We ran MACE-MPA-0 (machine-learned potential) on HfTi3Zn2 (space group P-3m1) and found that its bulk modulus is 114 GPa.
We ran DFT (r2SCAN) on tetragonal MgCs₂I₄ (space group #139) and found that its electron effective mass is 0.47 electron masses.
We ran DFT (r2SCAN) on rhombohedral silver tantalate (AgTaO₃) (space group #167) and found that its calculated band gap is 2.28 eV.
We ran MS2 on PbSn3Se4 (space group Cmmm) (remark: doubtful: it includes the strain energy of another functional's geometry) and found that its formation energy is -0.43 eV per atom.
When triclinic SnGe₂Si₂C (space group #1) is calculated with PET-OMAD-S (machine-learned potential), the transverse speed of sound in a polycrystal is 3.193 km/s and the elastic Debye temperature is 396.6 K.
We ran DFT (r2SCAN) on BaZn (space group P4/mmm) and found that its formation energy is -0.16 eV per atom.
When orthorhombic AlCd₂PN₄ (space group #31) is calculated with DFT (PBEsol), the bulk modulus is 170 GPa.
We ran DFT (r2SCAN) on cubic Al₂NiMo (space group #225) ((001) biaxial strain, ε = +2%) and found that its lowest optical phonon at the zone centre (negative if imaginary) is 175.2 cm⁻¹.
When trigonal Ti₂HfSiC₄ (space group #156) is calculated with PET-OMat-S+D3(BJ) (machine-learned potential), the lowest optical phonon at the zone centre (negative if imaginary) is 67.96 cm⁻¹.
When orthorhombic Cu₂SiS₃ (space group #36) ((001) biaxial strain, ε = -2%) is calculated with DFT (r2SCAN), the energy relative to the unstrained cell is 8.061 meV/atom and the mean in-plane stress, positive in tension is -3.776 GPa.
When tetragonal CoHfGe₂ (space group #129) ((110) biaxial strain, ε = +3%) is calculated with r2SCAN+rVV10, the density of states within about 0.2 eV of the Fermi level is 0.436 states/eV per atom, the energy relative to the unstrained cell is 25.73 meV/atom and the mean in-plane stress, positive in tension is 8.380 GPa.
When rhombohedral GaNiSb (space group #166) is calculated with DFT (r2SCAN), the formation energy is -0.19 eV per atom.
When CuGe4SSe4 (space group R3m) is calculated with PET-OMat-S (machine-learned potential) (remark: without LO-TO splitting), the highest zone-center phonon is 320 cm⁻¹.
When rhombohedral PbInTe (space group #166) is calculated with LAK, the density of states within about 0.2 eV of the Fermi level is 0.149 states/eV per atom.
We ran DFT (PBEsol) on trigonal potassium hexafluororuthenate(V) (KRuF₆) (space group #149) and found that its calculated band gap is 1.26 eV.
We ran PET-OMAD-S (machine-learned potential) on RbTaF3 (space group Pm-3m) (-2.25% biaxial strain in the (001) plane, other dimensions held) (remark: without LO-TO splitting) and found that its highest zone-center phonon is 526 cm⁻¹.
We ran DFT (r2SCAN) on tetragonal Rh₂RuTi (space group #123) and found that its volume is 14.0 Å³ per atom.
We ran OFR2 on chalcopyrite cadmium germanium diphosphide and found that its volume is 22.3 Å³ per atom. In experiments on it, the volume is 22.15 Å³/atom (diffraction).
We ran optB88-vdW on hexagonal Al₂In₃Hf₃ (space group #189) and found that its density of states within about 0.2 eV of the Fermi level is 0.494 states/eV per atom.
We ran SevenNet-l3i5 (machine-learned potential) on KSrPdAg (space group Amm2) and found that its bulk modulus is 24 GPa.
When tetragonal Zn₂YGe (space group #123) ((001) biaxial strain, ε = +2.4%) is calculated with SCAN+rVV10, the density of states within about 0.2 eV of the Fermi level is 0.273 states/eV per atom, the mean Fermi velocity is 9.554 10⁵ m/s, the energy relative to the unstrained cell is 11.08 meV/atom and the mean in-plane stress, positive in tension is 4.194 GPa.
When rhombohedral SnGeBi₂Te₅ (space group #160) (uniaxially strained by +1.6% along [1-100]) is calculated with rVV10, the volume is 34.9 Å³ per atom.
We ran HSE06+D3(BJ) on trigonal TiHf₂Te₆ (space group #164) and found that its bulk modulus is 38 GPa.
When rhombohedral B₃AlAsSb₃ (space group #160) is calculated with vdW-DF-cx (remark: doubtful: it includes the strain energy of another functional's geometry), the formation energy is 0.37 eV per atom.
We ran DFT (LDA) on monoclinic NbZr₅ (space group #12) and found that its density of states within about 0.2 eV of the Fermi level is 1.470 states/eV per atom.
We ran DFT (LDA) on tetragonal ZnLiRbS₂ (space group #119) and found that its volume is 19.9 Å³ per atom.
When stannite SnCdAg₂Se₄ is calculated with DFT (r2SCAN), the calculated band gap is 0.17 eV.
We ran DFT (r2SCAN) on tetragonal PtNb₂Zr (space group #131) and found that its density is 10.80 g/cm³, its mean distance to the nearest neighbour is 2.690 Å, its lattice constant a is 5.243 Å, its lattice constant c is 5.281 Å and its mean distance from the Zr site to its 14 nearest neighbours is 3.056 Å.
We ran hybrid DFT (HSE06) on orthorhombic Bi₄Se₃O₄ (space group #38) ((010) biaxial strain, ε = -2.4%) and found that its calculated smallest direct gap is 1.797 eV, its energy relative to the unstrained cell is 8.848 meV/atom and its mean in-plane stress, positive in tension is -3.091 GPa.
We ran DFT (PBEsol) on orthorhombic AuTiZr (space group #74) and found that its longitudinal speed of sound in a polycrystal is 4.677 km/s, its transverse speed of sound in a polycrystal is 2.397 km/s and its elastic Debye temperature is 303.2 K.
When rhombohedral LaAuO₂ (space group #166) is calculated with DFT (PBEsol), the static dielectric constant is 13.3.
We ran PET-OMAD-S (machine-learned potential) on rhombohedral CdPb₄STe₄ (space group #166) (+1.6% (0001) biaxial strain, out-of-plane dimension fixed) (remark: without LO-TO splitting) and found that its highest zone-center phonon is 170 cm⁻¹.